First-principles data

Calculations on Cu2 In1 O2 Se2 Y1 [P4mm] with PBEsol yield a mean atomic volume of 15.9 A^3/atom. With PBEsol, we obtain for Co5 Fe1 Ga4 [P4/mmm] (biaxial ε_∥ = +1.6%, (100) plane) a mean atomic volume of 11.5 A^3/atom. With PET-OMat-S (machine-learned potential), we obtain for Cl4 I2 Te1 Tl2 [I4/m] a mean atomic volume of 36.3 A^3/atom. Calculations on Mo2 Nb1 Se4 Te2 [P-6m2] with r²SCAN+D3(BJ) yield a mean atomic volume of 23.0 A^3/atom. Calculations on In3 Ru1 [P4_2/mnm] with HSEsol yield a mean atomic volume of 21.7 A^3/atom. With MACE-MPA-0 (machine-learned potential), we obtain for Ba4As2O [I4mm] a mean atomic volume of 34.0 A^3/atom. With WC, we obtain for C40 CrSi2 [P6_222] (biaxial ε_∥ = +1.5%, (0001) plane) a mean atomic volume of 12.0 A^3/atom. Measurements on unstrained CrSi2 (P6422) find a volume of 12.02 Å³/atom (diffraction). Calculations on As1 S2 [C2/m] (under uniaxial strain of -1% in the [010] direction) with r²SCAN+D3(BJ) yield a mean atomic volume of 22.7 A^3/atom. Calculations on Cd1 In4 Mg1 Se8 [R3m] with r2SCAN yield a mean atomic volume of 26.4 A^3/atom. With PBEsol, we obtain for As1 B3 In1 P3 [Cm] (biaxial ε_∥ = -0.5%, (001) plane) a mean atomic volume of 15.1 A^3/atom. Calculations on Cu1 Mg2 Ru1 [P4/mmm] (biaxial ε_∥ = +3%, (110) plane) with HSE06 yield a mean atomic volume of 15.5 A^3/atom. With rev-vdW-DF2, we obtain for CrFCl2 [Immm] (-1% biaxial strain in the (001) plane) a mean atomic volume of 18.5 A^3/atom. With r2SCAN, we obtain for stillwellite-type PbBPO5 a mean atomic volume of 11.9 A^3/atom. Experimentally, it has a volume of 11.55 Å³/atom (diffraction). With HSE06, we obtain for B1 In1 N2 [R3m] a mean atomic volume of 10.4 A^3/atom. With optB88-vdW, we obtain for Cu1 Ni1 Ru1 [Imm2] (under uniaxial strain of +1.6% in the [010] direction) a mean atomic volume of 12.5 A^3/atom. Calculations on F [I4/m] (under 4 GPa pressure) with rev-vdW-DF2 yield a mean atomic volume of 12.0 A^3/atom. With PET-OMat-S (machine-learned potential), we obtain for C1 Hf2 In2 [R-3m] (biaxial ε_∥ = +3%, (0001) plane) a mean atomic volume of 20.7 A^3/atom. With HSE06, we obtain for Cd2 Pb1 Te3 [P3m1] a mean atomic volume of 39.1 A^3/atom. Calculations on Pd2 Si4 Ti1 Zr1 [Pm] with r2SCAN yield a mean atomic volume of 15.7 A^3/atom. With LDA, we obtain for Ni1 Se2 [P-3m1] a mean atomic volume of 16.7 A^3/atom. As measured, Ni1 Se2 (Pa-3) has a volume of 17.67 Å³/atom (diffraction). With r2SCAN, we obtain for Fr2 H6 Hf1 [P-3m1] a mean atomic volume of 20.9 A^3/atom. With HSE06, we obtain for Be1 Cd3 Pb2 Se6 [P3m1] a mean atomic volume of 29.9 A^3/atom. Calculations on Nb2ZrSeTe5 [P3m1] with r²SCAN+D3(BJ) yield a mean atomic volume of 26.9 A^3/atom. With PBEsol, we obtain for Sc3 Si4 Zn4 [Immm] a mean atomic volume of 15.9 A^3/atom. With PET-OMAD-S (machine-learned potential), we obtain for Ga2 Mg1 O4 [Pnma] a mean atomic volume of 9.5 A^3/atom. Calculations on Cu3 V1 [P6_3/mmc] with r2SCAN (remark: not the ground state) yield a mean atomic volume of 12.4 A^3/atom. With PET-OMAD-S (machine-learned potential), we obtain for Al2 Ba1 O6 Zr1 [P4/mmm] (under 5 GPa pressure) a mean atomic volume of 10.2 A^3/atom. Calculations on Au1 Ni5 [P4/mmm] with r2SCAN yield a mean atomic volume of 11.8 A^3/atom. With PBEsol, we obtain for K1 La1 O6 Sn2 [I-42m] (biaxial ε_∥ = +1%, (001) plane) a mean atomic volume of 13.4 A^3/atom. Calculations on D019 WIr3 [P6_3/mmc] (biaxial ε_∥ = -1.6%, (11-20) plane) with r2SCAN yield a mean atomic volume of 14.2 A^3/atom. In experiments on unstrained WIr3 (P63/mmc), the volume is 14.35 Å³/atom (diffraction). Calculations on Cl1 Pr1 Se1 [P4/nmm] with r2SCAN yield a mean atomic volume of 24.4 A^3/atom. Calculations on Cu2 Sc1 Si2 Zr1 [P2_1/m] with PBEsol yield a mean atomic volume of 15.2 A^3/atom.